PBE+D3(BJ) predicts that lithium copper indium telluride (LiCuIn2Te4) (I-4, tetragonal) has a mean atomic volume of 31 Å3/atom.

DFT (PBE) predicts that the neutral manganese vacancy in manganese selenide (MnSe) (R-3m, rhombohedral) (supercell of 28 atoms) has a mean radial displacement of the defect's first coordination shell (positive outward) of 0.099 Å and a largest atomic shift in the host crystal of 0.114 Å.

As measured, GaN (P63mc) has a band gap of 3.39 eV (300 K). DFT (PBEsol) gives wurtzite GaN a theoretical E_g^dir of 1.678 eV.

DFT-LDA predicts that a sheet of GeS has a conduction band minimum below the vacuum level of 3.6 eV.

r2SCAN meta-GGA gives a neutral arsenic self-interstitial in Al2AsSb (P3m1, trigonal) (48-atom simulation cell, with respect to the elemental phases) (remark: doubtful: it includes the strain energy of another functional's geometry) a ΔE_f of 3.0 eV.

DFT (PBEsol) predicts that a neutral Br-on-S antisite (site 2 of 2) in a sheet of CoCrS2Br2 (36-atom cell, from the pure elements) has a ΔE_f of 0.8 eV.

RPBE+D3(BJ) gives Cl substituting for S (site 2 of 2) in Sn3S2Se4 (P3m1) (25% Cl) (remark: doubtful) a total magnetization of the cell of 0.277 μ_B and a largest on-site spin moment of 0.113 μ_B.

DFT (PBEsol) predicts that the (11-20) facet of hafnium molybdenum nitride (HfMoN2) (P-6m2, hexagonal) (t_film = 4.4 Å) has an E_surf of 2.6 J m⁻².

HSE06+D3(BJ)-ATM predicts that a (0001) film of tungsten silicide (WSi2) (with a thickness of about 9 Å) has a workfunction of 4.2 eV.

When the (001) surface of TiO2 (P42/mnm) is measured, the ionisation energy is 7.36 eV (single crystal, (001) face, photoelectron spectroscopy). PBE+U gives the (001) surface of rutile TiO2 (P42/mnm) (7.4 Å film) an ionisation energy of 5.6 eV.

DFT-LDA predicts that the (010) facet of tantalum titanium oxide (TaTiO4) (Cmmm, orthorhombic) (t_film = 10.2 Å) has a density of states within about 0.2 eV of the Fermi energy of 0.521 states/eV per atom, a spin polarisation in the vicinity of the Fermi level of 45.35 % and a largest on-site spin moment of 0.459 μ_B.

DFT (PBE) gives a (10-10)-oriented WZ AlAs surface (t_film = 7.0 Å) an E_surf of 0.6 J m⁻².

DFT-LDA gives the (11-20) surface of Al3P2As (P3m1) (9.8 Å film) a theoretical band gap E_g of 0.8 eV.

MACE-MPA-0 (machine-learned potential) gives copper aluminum hafnium oxide (CuAlHf2O6) (R3, rhombohedral) a G_Hill of 67.69 GPa, a polycrystalline Young's modulus (Hill) of 179.0 GPa, an elastic stiffness constant C11 of 293.2 GPa, an elastic stiffness constant C12 of 152.9 GPa, an elastic stiffness constant C13 of 97.60 GPa and an elastic stiffness constant C33 of 245.0 GPa.

HSE06@PBE gives the (110) facet of beryllium zinc selenide (BeZnSe2) (I-42d, tetragonal) (t_film = 7.8 Å) a conduction band minimum below the vacuum level of 2.9 eV.

DFT (PBE) gives the (110) surface of RuAl2 (I4/mmm) (8.9 Å film) an E_surf of 1.7 J m⁻².

When GaAs (F-43m) is measured, the volume is 22.59 Å³/atom (diffraction). r2SCAN+D3(BJ) gives ZB GaAs a mean atomic volume of 23 Å3/atom.

DFT (PBEsol) gives the (11-20) surface of LaAgF4 (R-3m) (4.1 Å film) an E_surf of 0.3 J m⁻².

PBE+D3(BJ) gives a neutral Ga interstitial in Ga2TeSe (P63mc) (32-atom cell) a largest atomic shift in the host crystal of 0.224 Å.

PET-OMat-S (machine-learned potential) predicts that Ti4CN3 (P4/mmm) has a ΔH_f of -1.6 eV per atom.

DFT (PBE) predicts that a (11-20)-oriented CuPt-ordered InGaSb2 surface (t_film = 4.5 Å) has an E_surf of 0.3 J m⁻².

Measurements on Au (fcc, Fm-3m) find a mean surface energy of 1.4 J/m². PET-MAD-S 1.6 (machine-learned potential) gives the (001) surface of Au (Fm-3m) (22.4 Å film) an E_surf of 1.1 J m⁻².

PET-MAD-S 1.6 (machine-learned potential) predicts that a substitutional aluminum impurity at the silicon site in ZnSiN2 (R3m, rhombohedral) (substituted fraction x = 1/7) has a substitution energy E_sub of -0.6 eV.

DFT (PBEsol) predicts that Ag4Br3Cl (Pm-3m, cubic) (remark: doubtful: it includes the strain energy of another functional's geometry) has a mixing energy relative to AgBr and AgCl in the Fm-3m structure of 4.193 meV per atom.